Computed values

CH4N2Te [P21212, orthorhombic] by rVV10 → volume 14.0 Å³ per atom
ordered LuSe0.8S0.2 [I4/mmm, tetragonal] by HSE06 → density of states within about 0.2 eV of the Fermi level 0.301 states/eV per atom
Al2CuNi3 [P3m1, trigonal] by MS-PBEl → calculated band gap 0.00 eV
antiperovskite Cu4N by r2SCAN → formation energy 0.26 eV per atom
α-B [R-3m], +0.8% uniaxial strain along [11-20] by r2SCAN → hole mass (harmonic mean over directions) 0.278 m_e, energy relative to the unstrained cell 0.565 meV/atom, uniaxial stress, positive in tension 3.262 GPa; vs expt.: unstrained B (β-rhombohedral, R-3m): hole mass = 1.8 m_e
CuO4Sn3 [I4mm, tetragonal] by r2SCAN+D3(BJ) (remark: not the ground state) → formation energy -1.16 eV per atom
TiFe2Ga [Fm-3m], -1.5% biaxial strain in the (001) plane by r2SCAN → magnetic moment 0.23 μB per atom
LiLuSSe [C2/m, monoclinic] by PBEsol → formation energy -1.73 eV per atom
Mo3Cr2 [P4/mmm], +2.4% uniaxial strain along [001] by PBEsol → volume 13.9 Å³ per atom
ClF3PdRb2 [Amm2, orthorhombic] by PBEsol → formation energy -1.96 eV per atom
SnSi5C6 [R3], -2% uniaxial strain along [0001] by GFN1-xTB (tight binding) → electron effective mass 0.61 electron masses
FeWP2 [P-6m2] by HSE06 (remark: doubtful: it includes the strain energy of another functional's geometry) → energy relative to the P63/mmc order 98.22 meV/atom
Ag2ScInS4 [P2221] by HSE06 → volume 24.6 Å³ per atom
FeNNi2Pd [P4/mmm, tetragonal] by PBEsol → volume 10.7 Å³ per atom
C7H9NO2S [P1], at 2 GPa by HISS → calculated band gap 5.22 eV
ordered Ge0.5Si3Sn0.5C3 [R3m, rhombohedral] by LAK → density of states within about 0.4 eV of the Fermi level 0.089 states/eV per atom
K4CdCl6 [R-3c] by PBEsol → volume 28.0 Å³ per atom; vs expt.: volume = 27.64 Å³/atom (diffraction)
CrF6Hf [I4/mmm, tetragonal] by HSE06 → calculated band gap 3.32 eV
FeIr2Nb [Cmcm, orthorhombic] by MACE-MPA-0 (machine-learned potential) → volume 14.4 Å³ per atom
CN2Pb [P63/mmc, hexagonal] by HSE06 → calculated band gap 1.35 eV
KRhSe2 [R-3m] by PBEsol → electron effective mass 0.28 electron masses
Ru2Se7Sr3 [I4/mmm, tetragonal] by MACE-MPA-0 (machine-learned potential) (remark: doubtful: it relaxed to a cell whose proportions differ from the given one's by over 8%; without LO-TO splitting) → highest zone-center phonon 239 cm⁻¹
GaMnMo4Se8 [F-43m, cubic], (111) biaxial strain, ε = -3% by BEEF-vdW → magnetic moment 0.29 μB per atom
Ge4Si3 [C2/m, monoclinic], at 4 GPa by r2SCAN → lattice constant a 12.86 Å, lattice constant b 3.879 Å, lattice constant c 11.62 Å, density 4.319 g/cm³, mean distance to the nearest neighbour 2.357 Å, shortest distance from Si to its first shell of neighbours 2.317 Å